At the GGA-PBE level, the (11-20) wurtzite copper monochloride surface (#186) (5.7 Å thick film) shows a surface energy of -0.07 J/m².
According to PBE+D3(BJ), a (11-20) slab of BiP (bismuth monophosphide) (#160) (12.2 Å thick film) has an electron affinity of 4.12 eV.
According to SevenNet-l3i5+D3(BJ) (machine-learned potential), a (010) slab of YF3 (yttrium(III) fluoride) (#62) (6.9 Å thick film) has a surface energy of 0.66 J/m².
According to vdW-DF-cx, ordered NbBr2.5Cl1.5 (#8) has an energy of mixing from NbCl4 and NbBr4 in the C2/m structure of 13.01 meV/atom.
At the GGA-PBEsol level, InSc2N3 (#12) shows a density of 5.851 g/cm³, a mean distance to the nearest neighbour of 2.234 Å, a lattice constant a of 16.61 Å, a lattice constant b of 3.212 Å, a lattice constant c of 5.560 Å and a β of the conventional cell of 109.1 °.
At the DFT-LDA level, ordered Sn0.5Ge0.5I2 (#10) shows a volume of 36.4 Å³ per atom.
At the r2SCAN+SOC level, HfNbW2C3 (R3m) shows a density of states within about 0.4 eV of the Fermi level of 0.252 states/eV per atom.
According to WC, a (010)-oriented slab of ordered Sn0.5Si0.5O2 (film thickness ca. 10 Å, Miller indices {110} referred to the underlying tetragonal lattice) has an ionization energy of 7.09 eV.
According to MACE-MPA-0 (machine-learned potential), neutral V_O in AlTiO3 (#161) (40-atom supercell, elemental reference states) has a formation energy of 5.83 eV.
According to PBE+D3(BJ), a sheet of MoReS2Se2 (P21/m) (1 layer) has a mean distance to the nearest neighbour of 2.431 Å, a height between the outermost atoms of 3.496 Å, a lattice constant a of 3.153 Å and a lattice constant b of 5.582 Å.
At the GGA-PBEsol level, the (11-20) surface of Ga2PAs (P3m1) (5.9 Å film) shows a theoretical band gap of 0.85 eV. Measurements on bulk Ga2PAs (alloy, F-43m) find a band gap of 2.0 eV (300 K).
At the Stillinger-Weber (force field) level, ordered CdTe0.5Se0.5 (#115) shows a shear modulus (Hill average) of 24.35 GPa, a Young's modulus (Hill average) of 62.37 GPa, an energy of mixing from CdTe and CdSe in the F-43m structure of 15.07 meV/atom, a Poisson's ratio (Hill average) of 0.281, a longitudinal speed of sound in a polycrystal of 3.702 km/s and a transverse speed of sound in a polycrystal of 2.044 km/s.